According to DFT (PBE), Cs2AgInI6 (Fm-3m) has a formation enthalpy of -0.99 eV atom⁻¹. According to DFT (PBEsol), BaPbSn$_2$O$_6$ (Pmm2) has a mean atomic volume of 13.9 Å3/atom. At the DFT (PBEsol) level, NiAgIn (P3m1) (-1% [1$\bar{1}$00] uniaxial strain) shows a DOS within ~0.2 eV of E$_F$ of 0.495 states/eV per atom, an E$_{strained}$ − E$_{unstrained}$ of 0.372 meV/atom and a uniaxial stress σ (positive in tension) of -0.607 GPa. At the DFT (PBEsol) level, β-Si3N4 (P63/m) (+2.4% uniaxial strain along [1-100], other dimensions held) shows a hole effective mass (harmonic mean over directions) of 1.058 m_0 and a uniaxial stress σ (positive in tension) of 9.641 GPa. According to GLLB-SC, RuSe$_2$ (Pnnm) has a calculated E$_{gap}$ of 1.17 eV. When RuSe2 (Pa-3) is measured, the band gap is 0.9 eV. According to RPBE, W$_3$MoSe$_8$ (P$\bar{6}$m2) has a calculated E$_{gap}$ of 0.94 eV. According to DFT (PBEsol), PtRu3 (R-3m) (-1.5% uniaxial strain along [1-100]) has a lattice parameter c of 26.56 Å, a D$_{calc}$ of 15.14 g cm⁻³, an average nearest-neighbor distance of 2.635 Å, a smallest first-neighbour distance of platinum of 2.657 Å, a maximum first-shell Pt–neighbour separation r$_{max}$ of 2.767 Å and a mean transverse normal strain of 0.380 %. At the DFT-LDA level, pyrochlore La$_2$Ti$_2$O$_7$ (Fd$\bar{3}$m) (+1% [110] uniaxial strain) shows a mean atomic volume of 12.5 Å3/atom. Experimentally, unstrained La2Ti2O7 (P21) has a volume of 12.65 Å³/atom (diffraction). According to DFT (PBEsol), Y3Hf3CoHg2 (Amm2) has a maximum first-shell Co–neighbour separation r$_{max}$ of 2.937 Å. According to DFT (PBEsol), GaAlAsSb (R3m) (+2.25% shear deformation between [0001] and [1$\bar{1}$00]) has an average nearest-neighbor distance of 2.514 Å, a smallest first-neighbour distance of antimony of 2.608 Å and a maximum first-shell Sb–neighbour separation r$_{max}$ of 2.644 Å. At the DFT-LDA level, Zn3S2Te (I-4m2) shows a mean atomic volume of 21.1 Å3/atom. At the MACE-MPA-0 (machine-learned potential) level, Sc$_5$AlN$_6$ (P2/m) shows a mean atomic volume of 11.0 Å3/atom. At the r2SCAN meta-GGA level, L21 VMn$_2$Al (remark: doubtful) shows a bulk modulus B$_0$ of 106 GPa. According to RPBE, ReAg (Pm$\bar{3}$m) has a mean atomic volume of 16.1 Å3/atom. According to MACE-MPA-0 (machine-learned potential), KYPdO$_3$ (Imm2) has a mean atomic volume of 14.5 Å3/atom. At the DFT (PBE) level, NaAsSSe (R3m) (fixed NaSbSSe cell) shows a wavenumber of the lowest-lying optical phonon at the Brillouin zone centre (negative if imaginary) of -87.84 1/cm, an average high-frequency dielectric constant of 12.33 and a directionally averaged long-wavelength refractive index of 3.511. According to EAM (force field), Fe$_2$CoPt$_3$Ni$_2$ (Pmm2) (remark: without LO-TO splitting) has a highest-frequency Γ mode without LO–TO splitting of 261 1/cm. At the revPBE level, L10 NiFe (P4/mmm) shows a mean atomic volume of 11.7 Å3/atom. Experimentally, it has a volume of 11.49 Å³/atom (diffraction). At the r2SCAN meta-GGA level, delta-MoN (P63mc) (-4.5% uniaxial strain along [0001]) shows a mean atomic volume of 9.9 Å3/atom. When unstrained MoN (P63mc) is measured, the volume is 10.01 Å³/atom (diffraction). At the PET-OMat-S (machine-learned potential) level, ZnCu$_3$S$_4$ (P4mm) (remark: doubtful: it includes the strain energy of another functional's geometry) shows a formation enthalpy of -0.01 eV atom⁻¹. According to optB88-vdW, Al$_3$Sb$_2$Bi (I$\bar{4}$m2) has a formation enthalpy of -0.18 eV atom⁻¹. According to r2SCAN+rVV10, In$_3$Ga$_4$AlP$_8$ (Pm) has a formation enthalpy of -0.46 eV atom⁻¹. According to SCAN, SnSi$_3$O$_8$ (Cmmm) has a mean atomic volume of 8.8 Å3/atom. According to r2SCAN+rVV10, GeOS (P4/nmm) has a formation enthalpy of -0.42 eV atom⁻¹.